First-principles data

Task: estimate the r2SCAN result for MgIrAgIn in P4̄2m, tetragonal.
Answer: density of states within about 0.4 eV of the Fermi level 0.334 states/eV per atom

Q: What does PBEsol give for CdHgZnSe3 in P3m1?
A: The energy of formation is -0.45 eV per atom.

Q: What does mTASK give for C2H6Hg in P21/c?
A: The mean electron mass is 0.87 electron masses.

Q: What does HSE06 give for Cd₅ZnSSe₅ in P3m1, trigonal (under biaxial strain of -3% in the (0001) plane, other dimensions fixed)?
A: The mean distance to the nearest neighbour is 2.546 Å, the shortest distance from S to its first shell of neighbours is 2.458 Å and the longest distance from S to its first shell of neighbours is 2.509 Å.

Q: What does r2SCAN give for hafnium pentatelluride in Cmcm, orthorhombic (with the lattice vectors of CrTe₅)?
A: The density of states within about 0.4 eV of the Fermi level is 0.147 states/eV per atom.

Q: What does HSE06 give for zinc-blende InSb in F-43m?
A: The calculated smallest direct gap is 0.310 eV.
Measurements on InSb (F-43m) find a band gap of 0.17 eV (ZnS type, 298 K).

Task: estimate the GFN1-xTB (tight binding) result for Ge₃Si₂C in P3m1, trigonal.
Answer: lowest optical phonon at the zone centre (negative if imaginary) 51.32 cm⁻¹

Task: estimate the PET-OMAD-S (machine-learned potential) result for MgCdZnHgTe₄ in Pmm2, orthorhombic.
Answer: energy of formation -0.42 eV per atom

Task: estimate the Stillinger-Weber (force field) result for Cd₂HgZnSe₄ in Imm2, orthorhombic.
Answer: bulk modulus 57 GPa

Q: What does PBEsol give for SbIn₃S₄Te₂ in Cm, monoclinic (uniaxial strain ∥ [001]: +0.8%)?
A: The volume is 31.3 Å³ per atom.

Task: estimate the PET-MAD-S 1.6 (machine-learned potential) result for TiRu₂MoN₄ in P3̄m1, trigonal (3 GPa).
Answer: volume 9.7 Å³ per atom

Task: estimate the HSE06 result for WTaCo₃Ir in R3m, rhombohedral.
Answer: lowest optical phonon at the zone centre (negative if imaginary) -46.48 cm⁻¹

Task: estimate the HSE06 result for Cs₂KAg₃O₆ in C2/m, monoclinic.
Answer: calculated smallest direct gap 2.364 eV

Q: What does r2SCAN give for Ti₃V₂N₄ in C2/m, monoclinic (4 GPa)?
A: The volume is 9.8 Å³ per atom.

Q: What does r2SCAN-L give for W3B4 in Immm?
A: The density of states within about 0.2 eV of the Fermi level is 0.379 states/eV per atom.

Task: estimate the r2SCAN+D4+SOC result for Cd₂Hg₂STe₃ in P3m1, trigonal.
Answer: volume 32.3 Å³ per atom

Task: estimate the HSE06 result for SrTiV₂O₈ in P3̄m1, trigonal.
Answer: volume 14.6 Å³ per atom

Task: estimate the r2SCAN result for AuPbSb in F4̄3m, cubic.
Answer: density 10.60 g/cm³, mean distance to the nearest neighbour 2.991 Å, lattice constant a 6.908 Å and mean distance from the Pb site to its 4 nearest neighbours 2.991 Å

Task: estimate the TM result for ZrWS₃Se in Pm, monoclinic (uniaxial strain ∥ [001]: +4.5%).
Answer: density of states within about 0.2 eV of the Fermi level 0.655 states/eV per atom

Q: What does SCAN give for Fe₆O in P3̄1m, trigonal?
A: The net moment is 2.48 μB per atom.

Q: What does LAK give for HfMn₂Ga₅ in I4/mmm, tetragonal (moments aligned ferromagnetically)?
A: The density of states within about 0.4 eV of the Fermi level is 0.322 states/eV per atom, the spin polarisation near the Fermi level is -21.61 % and the largest spin moment on one atom is 3.415 μB.

Q: What does PBEsol give for NaNi2Ga in P63/mmc (remark: without LO-TO splitting)?
A: The top optical phonon is 292 cm⁻¹.

Task: estimate the PBEsol result for bismuth indate in P2/m, monoclinic.
Answer: calculated smallest direct gap 1.551 eV

Q: What does PBEsol give for TaRu in P4/nmm, tetragonal?
A: The energy of formation is -0.15 eV per atom.

Q: What does LDA give for CoCuSb in F4̄3m, cubic?
A: The density of states within about 0.2 eV of the Fermi level is 0.843 states/eV per atom and the mean Fermi velocity is 4.747 10⁵ m/s.

Q: What does PET-OMat-S (machine-learned potential) give for La₂Pd₄Pt₂Ga in C2/m, monoclinic?
A: The energy of formation is -0.88 eV per atom.

Q: What does r2SCAN give for Co₂Pt₂PdNi in P4mm, tetragonal ((001) in-plane biaxial strain of +1.5%)?
A: The density of states within about 0.2 eV of the Fermi level is 0.945 states/eV per atom, the spin polarisation near the Fermi level is -70.97 % and the largest spin moment on one atom is 2.230 μB.

Task: estimate the rVV10 result for C₃H₅N₉ in P1̄, triclinic ((001) in-plane biaxial strain of -3%).
Answer: energy relative to the unstrained cell 3.169 meV/atom and mean in-plane stress, positive in tension -1.877 GPa

Task: estimate the PBEsol result for Nb₂Ru₃ in I4/mmm, tetragonal (with the lattice vectors of V₂Ru₃).
Answer: density of states within about 0.2 eV of the Fermi level 0.956 states/eV per atom

Q: What does MACE-MPA-0 (machine-learned potential) give for T-yttrium niobate (1.5 GPa)?
A: The volume is 12.8 Å³ per atom.
In the lab, YNbO4 (C2/c) at ambient pressure shows a volume of 12.22 Å³/atom (diffraction).

Task: estimate the LDA (VWN) result for LiZrCoSi in F4̄3m, cubic (with the lattice vectors of LiZrIrSi).
Answer: hole mass (harmonic mean over directions) 1.311 m_e and largest spin moment on one atom 0.000 μB

Task: estimate the QSGW result for AlSiO₃ in P3̄1m, trigonal ((0001) in-plane biaxial strain of +0.5%).
Answer: calculated band gap 9.01 eV